Calculated properties

optPBE-vdW run on monoclinic W3Si5C8 in Pm, #6, neutral tungsten vacancy defect (site 1 of 3), simulation box of 64 atoms (remark: doubtful: the result may owe much to the strain of another method's geometry) finished: near-Fermi-level density of states (DOS, window half-width ≈ 0.4 eV) = 0.283 states/eV per atom
PBEsol run on trigonal Ni6AuAg3Sn2 in P3m1, #156 finished: K_0 = 135 GPa
MS0 run on cubic MgScPtAu (110) surface in F-43m, #216, 9.2 Å thick finished: work function Φ = 3.98 eV
RS-DDH run on rhombohedral Al4B3P3As4 in R3m, #160, neutral arsenic vacancy defect (site 3 of 4), simulation box of 56 atoms (remark: doubtful: the step to a band edge, which was taken from another method's bands, may not hold here) finished: computed gap between the highest occupied and lowest unoccupied levels = 0.000 eV
r2SCAN run on trigonal CdO in P3m1, #156, aluminum dopant on a cadmium site (site 2 of 6), site fraction 1/24 (remark: doubtful) finished: total magnetic moment per cell = 0.486 Bohr magnetons, maximum atom-resolved spin moment = 0.013 Bohr magnetons
PBEsol run on Zr4GaSi, (101) film, about 8 Å thick (on the ordered crystal's own axes), with Al for the outermost Ga finished: near-Fermi-level density of states (DOS, window half-width ≈ 0.2 eV) = 0.957 states/eV per atom
r2SCAN run on rhombohedral ordered In0.5Ga0.5F3 (11-20) surface in R-3, #148, 12.9 Å thick finished: avg. NN distance r_NN = 1.889 angstrom, vertical distance between the film's topmost and bottommost nuclei = 12.88 angstrom, minimum nearest-neighbour distance = 1.734 angstrom
LAK run on WC-type HfS finished: near-Fermi-level density of states (DOS, window half-width ≈ 0.4 eV) = 0.089 states/eV per atom
r2SCAN+D3(BJ) run on Be2C in Fm-3m finished: conduction-band effective mass = 0.29 m₀
HSE06 run on orthorhombic Hf2Ti2Al3 in Cmmm, #65, neutral hafnium vacancy defect, simulation box of 28 atoms finished: near-Fermi-level density of states (DOS, window half-width ≈ 0.4 eV) = 0.506 states/eV per atom
HSE06 run on cubic TlCl in Fm-3m, #225 finished: V/N = 34.5 A^3/atom; vs experiment: TlCl (Pm-3m): volume = 29.68 Å³/atom (diffraction)
WC run on TiNb2Sn in F-43m, (110) surface, 7.0 Å film finished: work function Φ = 4.07 eV
PBEsol run on Mg9In2Sn in P4/mmm, Ag substituting for Mg (site 1 of 4), 1 in 36 finished: near-Fermi-level density of states (DOS, window half-width ≈ 0.4 eV) = 0.394 states/eV per atom
SevenNet-0 (machine-learned potential) run on tetragonal La4In2O in I4/mmm, #139 finished: C44 = 3.32 GPa, ν_VRH = 0.406, speed of sound (longitudinal, polycrystalline) = 3.261 km/s, polycrystalline shear wave velocity = 1.296 km/s, Debye temperature from elastic wave velocities = 140.2 K
r2SCAN+D3(BJ) run on rhombohedral Sb2S2Te in R-3m, #166, atomically thin sheet, thickness of 2 layers finished: E_vac − E_CBM = 4.85 eV
r2SCAN+rVV10 run on orthorhombic Li2SnO3 (100) surface in Cmc21, #36, 10.1 Å thick finished: ionization potential = 6.53 eV
PBEsol run on tetragonal NiAlS2 (110) surface in I-42d, #122, 7.3 Å thick finished: E_vac − E_CBM = 5.33 eV
PBEsol run on triclinic AgZn3InS5 in P1, #1, bismuth dopant on a sulfur site (site 2 of 10), site fraction 1/20 finished: total magnetic moment per cell = 1 Bohr magnetons, maximum atom-resolved spin moment = 0.214 Bohr magnetons
r2SCAN run on YFeO3 orthoferrite (100) surface, 11.1 Å thick finished: work function Φ = 4.19 eV
r2SCAN run on chalcopyrite AgGaTe2, phosphorus dopant on a gallium site, site fraction 1/8 finished: unit cell dimension a = 6.368 angstrom, cell parameter along the c axis = 12.19 angstrom, average distance from the dopant site to its 4 nearest neighbors = 2.720 angstrom, relative variation of the volume per atom = 0.709 %
SevenNet-0 (machine-learned potential) run on Ni5Ga4Al in P4/mmm, (110) surface, 6.1 Å film finished: E_surf = 1.04 J m-2
r2SCAN run on orthorhombic Co4PdNi (010) surface in Amm2, #38, 5.1 Å thick finished: E_surf = 2.13 J m-2
HISS run on Mg2Si3O8 in C2/m finished: computed minimum vertical band gap = 9.054 eV, directionally averaged hole effective mass (harmonic mean) = 2.575 m₀
PBEsol run on trigonal Co3Pd2Ni3 in P3m1, #156 finished: E_form = 0.08 eV atom⁻¹